Sr₂MgMoO₆ [C2/m, monoclinic] by DFT-HSE06 -> computed direct gap Eg^dir 3.55 eV, computed band gap in the presence of spin-orbit coupling 3.54 eV; vs expt.: Sr2MgMoO6 (I4/m): band gap = 2.7 eV (powder, diffuse reflectance)
Cs2NaErCl6 [Fm-3m] by DFT-HSE06 (remark: 4f levels left out) -> computed direct gap Eg^dir 6.71 eV
K₂PdBrCl₃ [Amm2, orthorhombic] by DFT-HSE06 -> computed direct gap Eg^dir 2.73 eV, computed band gap in the presence of spin-orbit coupling 2.69 eV
NaSrIrH6 [F-43m] by DFT-HSE06 -> computed direct gap Eg^dir 4.75 eV, computed band gap in the presence of spin-orbit coupling 4.39 eV, computed minimum direct band gap with spin-orbit coupling 4.44 eV
Tl₃Er₂SbS₆ [C2/m, monoclinic] by DFT-HSE06 (remark: 4f levels left out) -> computed direct gap Eg^dir 1.75 eV, computed band gap in the presence of spin-orbit coupling 1.27 eV, computed minimum direct band gap with spin-orbit coupling 1.64 eV
Cs₂Sc₂PaSe₆ [C2/m, monoclinic] by DFT-HSE06 -> computed direct gap Eg^dir 1.83 eV
C13H11N3O2 [P-1] by DFT-HSE06 -> computed direct gap Eg^dir 2.97 eV, computed band gap in the presence of spin-orbit coupling 2.81 eV
Ba2CoMnAl2F14 [C2/c] by DFT-HSE06 -> computed direct gap Eg^dir 5.22 eV
ordered Ge₀.₄₃₇₅Si₀.₅₆₂₅ [P1, triclinic] by DFT-r2SCAN -> computed direct gap Eg^dir 0.88 eV
Li₃PaTi₄O₁₂ [Im-3, cubic] by DFT-HSE06 -> computed direct gap Eg^dir 3.11 eV, computed band gap in the presence of spin-orbit coupling 3.08 eV, computed minimum direct band gap with spin-orbit coupling 3.11 eV
SrScS₂F [P4/mmm, tetragonal] by DFT-r2SCAN -> computed direct gap Eg^dir 2.07 eV
Fe₃OF₅ [P2₁, monoclinic] by DFT-HSE06 -> computed direct gap Eg^dir 1.95 eV
RuO₂ [C2/m, monoclinic] by DFT-HSE06 -> computed direct gap Eg^dir 0.90 eV
Tl₂TiSb₂Se₆ [C2/m, monoclinic] by r²SCAN+rVV10 -> computed direct gap Eg^dir 0.66 eV, computed band gap in the presence of spin-orbit coupling 0.59 eV
Li₃AgAt₄ [I-42m, tetragonal] by DFT-HSE06 -> computed direct gap Eg^dir 3.28 eV, computed band gap in the presence of spin-orbit coupling 2.37 eV, computed minimum direct band gap with spin-orbit coupling 2.37 eV
Fr₂TlZrOF₅ [I4mm, tetragonal] by DFT-HSE06 -> computed direct gap Eg^dir 5.63 eV, computed band gap in the presence of spin-orbit coupling 5.05 eV, computed minimum direct band gap with spin-orbit coupling 5.26 eV
BaNiPuS₄ [P-1, triclinic] by DFT-HSE06 -> computed direct gap Eg^dir 0.76 eV
CoC₂O₄·4H₂O [P-1, triclinic] by DFT-HSE06 -> computed direct gap Eg^dir 4.32 eV
Sr₂HTeF [I-4m2, tetragonal] by DFT-HSE06 -> computed direct gap Eg^dir 2.99 eV, computed band gap in the presence of spin-orbit coupling 2.70 eV, computed minimum direct band gap with spin-orbit coupling 2.72 eV
Cm2(CN2)3 [C2/m] by DFT-HSE06 -> computed direct gap Eg^dir 3.86 eV, computed band gap in the presence of spin-orbit coupling 3.64 eV
Gd₂USe₅ [Pnma, orthorhombic] by DFT-HSE06 -> computed direct gap Eg^dir 1.56 eV
BeAsH [Pmc2₁, orthorhombic] by DFT-HSE06 -> computed direct gap Eg^dir 1.83 eV, computed band gap in the presence of spin-orbit coupling 0.83 eV
CsRb₃K₂F₆ [C2/m, monoclinic] by DFT-HSE06 -> computed direct gap Eg^dir 7.58 eV, computed band gap in the presence of spin-orbit coupling 7.55 eV
Cs₇Cu₆F₁₉ [P2₁/c, monoclinic] by DFT-HSE06 -> computed direct gap Eg^dir 4.70 eV